DFT results

Crystal, Space group, System, Method, Result, experimental value
half-Heusler titanium nickel stannide, -, -, vdW-DF-cx, rigidity modulus μ of the isotropic aggregate 73.0 GPa; aggregate Young's modulus 186 GPa; effective isotropic Poisson ratio 0.274; elastic constant C11 241 GPa; elastic constant C12 84.8 GPa; elastic constant C13 84.8 GPa, "shear modulus = 67.5 GPa (half-Heusler, isotropic polycrystal, printed as c44, RUS), Young's modulus = 171.6 GPa, Poisson's ratio = 0.271 (half-Heusler, polycrystal, hot-pressed)"
cubic caesium lead chloride, -, -, r²SCAN0, elastic constant C33 57.3 GPa; elastic constant C44 5.5 GPa; elastic constant C66 5.5 GPa, C44 = 5.04 GPa (by ultrasound)
alpha-SnO, P4/nmm, -, r2SCAN, mean atomic volume 18 Å³/atom, volume = 17.48 Å³/atom (diffraction)
diaspore (aluminium oxide hydroxide), "Pnma, #62", -, r2SCAN, unit cell dimension a 9.417 Å; lattice parameter b 2.843 Å; c-axis length 4.398 Å, "a = 9.421, b = 2.845, c = 4.401 Å (diffraction, on the paper's own axes)"
CdI2-type titanium(II) chloride, -, -, LDA, unit cell dimension a 3.179 Å; c-axis length 6.192 Å, "a = 3.561, c = 5.875 Å"
orthorhombic indium monobromide, "Cmcm, #63", -, "BEEF-vdW, with its ensemble's spread", formation energy -0.8 eV/atom, "formation enthalpy = -175.3 kJ/mol, or -0.9084 eV/atom (298.15 K)"
tetragonal bismuth copper selenium oxide, "P4/nmm, #129", -, rVV10, formation energy -0.7 eV/atom, -
monoclinic K2FeGe3Se8, "P2_1, #4", on the r2SCAN+rVV10 structure, r²SCANh, theoretical band-gap energy 1.7 eV, band gap = 1.95 eV (monoclinic)
cubic perovskite barium zirconium oxide, -, -, rVV10, rigidity modulus μ of the isotropic aggregate 93.3 GPa; aggregate Young's modulus 232 GPa; effective isotropic Poisson ratio 0.246; elastic constant C11 297 GPa; elastic constant C12 80.4 GPa; elastic constant C13 80.4 GPa, "shear modulus = 103 GPa, Young's modulus = 243 GPa, Poisson's ratio = 0.31"
Ba3Gd2P4S16, Pbcn, -, optB88-vdW, mean atomic volume 25 Å³/atom, "volume = 24.87 Å³/atom (293 K, diffraction)"
rock-salt potassium fluoride, -, -, PBEsol, unit cell dimension a 5.307 Å, a = 5.35 Å (single crystal)
L12 LuPt3, -, -, OFR2, formation energy -1.1 eV/atom, -
tetragonal spinel LiZnNbO4, P4322, -, r2SCAN, static dielectric constant ε_0 16, "static permittivity = 14.6 (powder, microwave resonance at 8.7 GHz)"
monoclinic sodium octaborate, "P2_1/c, #14", -, vdW-DF-cx, mean atomic volume 11 Å³/atom, volume = 10.60 Å³/atom (diffraction)
tetragonal tetraberyllium boride, "P4/nmm, #129", -, r²SCAN+rVV10, bulk modulus B_0 141 GPa, "bulk modulus = 132 GPa (ceramic, contains BeO and BeB2 impurities, some porosity)"
PtHg2, P4/mmm, -, vdW-DF2, unit cell dimension a 5.046 Å; c-axis length 3.110 Å, "a = 4.68, c = 2.91 Å"